{"compound": "kieserite-type H₂MnSeO₅", "method": "LDA", "remark": "not the ground state", "maximum site-projected spin moment [μB]": 4.768}
{"compound": "MgMoF₆", "space_group": "C2/m", "method": "r2SCAN+rVV10", "maximum site-projected spin moment [μB]": 1.258}
{"compound": "wolframite-type GaTaO₄", "space_group": "P2/c", "system": "H_O (next to 2 Ga and 1 Ta), substituted fraction x = 1/16", "method": "r2SCAN+D3(BJ)-ATM", "remark": "doubtful: differences from other cells or methods may come from unequal k-meshes, smearings or other settings", "maximum site-projected spin moment [μB]": 0.294}
{"compound": "MnGe₂Cl₆", "space_group": "C2/m", "method": "r2SCAN+rVV10", "maximum site-projected spin moment [μB]": 4.509}
{"compound": "CuTiO₃", "space_group": "P1̄", "method": "r²SCAN", "maximum site-projected spin moment [μB]": 0.662}
{"compound": "MoVS₂Se₂", "space_group": "P6̄m2", "method": "HSEsol", "maximum site-projected spin moment [μB]": 1.226}
{"compound": "(101̄0)-oriented CuPtF₆ surface", "space_group": "R3̄", "system": "7.2 Å thin film", "method": "r2SCAN+rVV10", "maximum site-projected spin moment [μB]": 0.970}
{"compound": "KMnF3", "space_group": "Pnma", "measured": "ordered moment = 4.8 μB (for Mn, 10 K, neutron powder diffraction)", "method": "r2SCAN+rVV10", "remark": "not the ground state", "maximum site-projected spin moment [μB]": 4.426}
{"compound": "M-type YTaO₄", "system": "Ca_Ta, substituted fraction x = 1/4", "method": "r²SCAN", "remark": "doubtful", "maximum site-projected spin moment [μB]": 0.669}
{"compound": "(001)-oriented CuZn₂P₂O₈ surface", "space_group": "P1̄", "system": "18.4 Å thin film", "method": "BEEF-vdW", "maximum site-projected spin moment [μB]": 0.616}
{"compound": "AgCrTiS₄", "space_group": "P2/m", "method": "r2SCAN+rVV10", "maximum site-projected spin moment [μB]": 2.795}
{"compound": "(100)-oriented PdCrO₄ surface", "space_group": "I4₁md", "system": "9.5 Å thin film", "method": "HSE", "maximum site-projected spin moment [μB]": 1.864}
{"compound": "Ta₂VO₆", "space_group": "C2/m", "system": "Cl_O (next to 1 Ta), substituted fraction x = 1/24", "method": "HSE", "maximum site-projected spin moment [μB]": 2.436}
{"compound": "(110)-oriented half-Heusler GdPdBi surface", "system": "4.7 Å thin film", "method": "MS0", "maximum site-projected spin moment [μB]": 6.909}
{"compound": "VNbO4", "space_group": "C2/c", "method": "r2SCAN+rVV10", "maximum site-projected spin moment [μB]": 1.534}
{"compound": "(001)-oriented γ-MnO₂ surface", "space_group": "C2/m", "system": "19.6 Å thin film", "method": "HSE", "remark": "not the ground state", "maximum site-projected spin moment [μB]": 2.769}
{"compound": "AgCN₄H₄", "space_group": "P1̄", "system": "V_H⁰ (site 3 of 4), calculated in a cell of 40 atoms", "method": "LDA", "remark": "doubtful: differences from other cells or methods may come from unequal k-meshes, smearings or other settings", "maximum site-projected spin moment [μB]": 0.582}
{"compound": "A-site-ordered perovskite EuCu₃Mn₄O₁₂", "method": "r²SCAN", "remark": "not the ground state", "maximum site-projected spin moment [μB]": 6.293}
{"compound": "BaSr₂AlO₄F", "space_group": "I4/mcm", "system": "In_Sr, substituted fraction x = 1/8", "method": "HSE", "remark": "doubtful", "maximum site-projected spin moment [μB]": 0.228}
{"compound": "Cr₃Mn₃O₈", "space_group": "C2/m", "method": "N12", "remark": "not the ground state; doubtful: the moment doesn't fit the electron count, so bands are partly filled on this k-mesh", "maximum site-projected spin moment [μB]": 4.308}
{"compound": "MgVO₃", "space_group": "Cmcm", "method": "mBJ", "maximum site-projected spin moment [μB]": 0.923}
{"compound": "(100)-oriented Rb₂RuCl₄Br₂ surface", "space_group": "I4/mmm", "system": "3.6 Å thin film", "method": "HSE", "maximum site-projected spin moment [μB]": 1.571}
{"compound": "(112̄0)-oriented KCrSeTe surface", "space_group": "R3m", "system": "7.9 Å thin film", "method": "r²SCAN", "maximum site-projected spin moment [μB]": 3.304}
{"compound": "(101̄0)-oriented FrMnBr₃ surface", "space_group": "P6₃/mmc", "system": "13.2 Å thin film", "method": "r2SCAN+rVV10", "remark": "not the ground state", "maximum site-projected spin moment [μB]": 4.602}
{"compound": "(112̄0)-oriented CrAlF₆ surface", "space_group": "R3̄", "system": "5.0 Å thin film", "method": "HSE", "maximum site-projected spin moment [μB]": 2.430}
{"compound": "(112̄0)-oriented Rb₂MnHgCl₆ surface", "space_group": "R3̄", "system": "10.9 Å thin film", "method": "r2SCAN+rVV10", "remark": "not the ground state", "maximum site-projected spin moment [μB]": 4.478}
{"compound": "VMn2Se3", "space_group": "Pm", "method": "GGA-PBEsol", "maximum site-projected spin moment [μB]": 3.807}
{"compound": "Cs₂CuMnCl₆", "space_group": "I4/mmm", "method": "GGA-PBEsol", "maximum site-projected spin moment [μB]": 3.705}
{"compound": "Rb2VCl3F", "space_group": "Immm", "system": "(100) surface, 10.5 Å film", "method": "AM05", "remark": "not the ground state", "maximum site-projected spin moment [μB]": 2.778}
{"compound": "Cs₁₂Pt₆CP₁₁", "space_group": "P1", "method": "GGA-PBEsol", "maximum site-projected spin moment [μB]": 0.165}
{"compound": "KCrO₂", "space_group": "P6₃/mmc", "method": "PBEsol+U", "remark": "not the ground state", "maximum site-projected spin moment [μB]": 2.941}
{"compound": "WV₂IrO₈", "space_group": "Imm2", "method": "HISS", "maximum site-projected spin moment [μB]": 1.503}